DFT results

Sr$_{3}$As$_{2}$ [P-3m1] by PET-MAD-S 1.6 (machine-learned potential) (remark: doubtful: it relaxed to a cell whose proportions differ from the given one's by over 8%) -> bulk elastic modulus 31 GPa
Hf$_{3}$S$_{3}$Se$_{2}$Te [P3m1] by optPBE-vdW -> average DOS within approximately ±0.2 eV of the Fermi level 0.198 states/eV per atom
TiCu$_{3}$ [Fm-3m], on the lattice of VCu3 by r2SCAN+SOC -> average DOS within approximately ±0.2 eV of the Fermi level 0.655 states/eV per atom
Sn$_{2}$AsS [R-3m] by PET-OMat-S (machine-learned potential) -> volume 24.4 Å3/atom
Cu₂CdGeSSe₃ [Cm, no. 8], external pressure of 2 GPa by r2SCAN meta-GGA -> longest S bond length in the first coordination shell 2.545 Å, volume change -2.769 %
LuGa$_{3}$Al$_{2}$ [P-3m1] by MS2 -> volume 17.7 Å3/atom
tetragonal Fe2B [I4/mcm] by HSE06 hybrid DFT -> average DOS within approximately ±0.2 eV of the Fermi level 0.290 states/eV per atom, DOS spin polarization near E$_{F}$ -15.35 %, maximum local spin moment 2.940 Bohr magnetons; vs lab value: ordered moment 1.9 μB (tetragonal CuAl2-type, for Fe)
TiVP [Pmmn] by DFT (PBEsol) (remark: without LO-TO splitting) -> highest Γ-point phonon frequency 412 1/cm